PBE predicts that Al6N4AsP [Cm] has a mean nearest-neighbour (NN) distance of phosphorus for a coordination number of 4 of 2.332 angstrom and a mean nearest-neighbour (NN) distance of arsenic for a coordination number of 4 of 2.390 angstrom.
PBE predicts that the (100) facet of PtNiGeSi [P2_1] (4.9 Å thick) has a calculated band-gap energy of 0.0 eV.
PBE predicts that Ir2ZnSi2 [P-3m1] has a formation energy of -0.4 eV atom⁻¹.
r2SCAN+D4 gives the (010) facet of monoclinic sodium hydroxide (5.1 Å thick) (remark: doubtful: it includes the strain energy of another functional's geometry) an E_surf of 0.6 J m⁻².
PBE predicts that the (11-20) facet of HgZnSeTe [P3m1] (8.6 Å thick) has a calculated band-gap energy of 1.1 eV.
HSE06 gives a free-standing 2D crystal of 3R-tungsten disulphide (N = 5 layers) a calculated band-gap energy of 1.5 eV. As measured, WS2 (R3m) has an optical gap of 2.12 eV (nanostructure, 1 layer, 12 K, reflection contrast).
PBEsol gives the (110) facet of Heusler ZrCo2Sn (8.8 Å thick) a mean density of states in a window of roughly ±0.2 eV centred on E_F of 0.746 states/eV per atom and a largest on-site spin moment of 0.766 μB.
PBE+D3(BJ) predicts that AlB5N6 [P-62m] has an atomic volume of 9 Å³/atom.
HSE06@PBE predicts that a substitutional Ge impurity at the B site in KBBF (KBe2BO3F2) (sublattice concentration 1/4) has a calculated largest gap near E_F of 3.488 eV, a calculated HOMO-LUMO gap of 2.271 eV, a total spin moment per cell of 1 μB and a largest on-site spin moment of 0.200 μB. Experiment gives undoped KBe2BO3F2 (R32) an optical gap of 8.45 eV (UV absorption edge).
r2SCAN gives MgRh2O4 [I4_1/amd] a length of lattice vector a of 6.046 angstrom and a cell parameter along the c axis of 8.554 angstrom.
PBEsol predicts that a neutral native Cd interstitial in Ti2CdPb [I4/mmm] (calculated in a cell of 32 atoms) has a mean density of states in a window of roughly ±0.4 eV centred on E_F of 0.971 states/eV per atom.
PBE predicts that a neutral P vacancy (next to 2 Al and 2 Ga) in In2GaAl2P5 [Cm] (calculated in a cell of 30 atoms) has a mean outward NN displacement Δr around the defect of -0.113 angstrom and a max. displacement of host atoms of 0.402 angstrom.